Calculations on chalcostibite CuS2Sb (under biaxial strain of -2.4% in the (100) plane) with PET-OMat-S+D3(BJ) (machine-learned potential) yield an E(ε) − E(0) of 9.829 meV per atom and an average in-plane normal stress (+ tensile, − compressive) of -3.401 GPa. With PET-OMat-S (machine-learned potential), we obtain for C2CdSSc4 (#187) (remark: without LO-TO splitting) a highest-frequency Γ mode without LO–TO splitting of 511 1/cm. Calculations on Hf3Ir2TaTi6 (#160) with vdW-DF3-opt2 yield an average volume per atom of 17.3 Å³/atom. Calculations on InOSn3 (#221) (under biaxial strain of -1% in the (001) plane) with SevenNet-l3i5 (machine-learned potential) (remark: without LO-TO splitting) yield a highest-frequency Γ mode without LO–TO splitting of 84 1/cm. Calculations on BiBr6Fr (#148) with PBE0-1/3+SOC yield a calculated VBM–CBM gap of 2.47 eV. With r2SCAN, we obtain for BiGaO6Se (#149) (using the BiGaTeO6 cell parameters) a calculated VBM–CBM gap of 2.00 eV. Calculations on Pd2Ti (#139) (uniaxial strain ε = +3% along [100]) with PET-OMAD-S (machine-learned potential) yield a wavenumber of the lowest-lying optical phonon at the Brillouin zone centre (negative if imaginary) of 135.9 1/cm. With PBEsol, we obtain for LiCa2PSe (P4/mmm) an effective mass of electrons of 0.19 m₀. Calculations on Cl5FFr2GaNa (#107) (shear strain of +5.4% between the [110] and [001] directions) with HSE06 yield a calculated minimum direct energy gap of 4.414 eV. With r²SCAN+D3(BJ), we obtain for ZrSSe (P3m1) a wavenumber of the lowest-lying optical phonon at the Brillouin zone centre (negative if imaginary) of 22.50 1/cm. Calculations on Pt2SnZn2 (#164) with r²SCAN+SOC yield a calculated VBM–CBM gap of 0.00 eV. With r²SCAN+rVV10, we obtain for FeNi2Pt2 (#12) an average volume per atom of 12.9 Å³/atom. With HSE06, we obtain for NSc2Si2Y2 (#139) a formation energy of -1.23 eV atom⁻¹. Calculations on LaCuZn2 (R3m) with r2SCAN yield an average volume per atom of 20.2 Å³/atom. With LDA, we obtain for AlAsS3Sc3 (#71) an average volume per atom of 17.3 Å³/atom. Calculations on AgAsK2 (#63) with HSE06 yield an average volume per atom of 30.4 Å³/atom. As measured, AgAsK2 (C2221) has a volume of 29.86 Å³/atom (diffraction).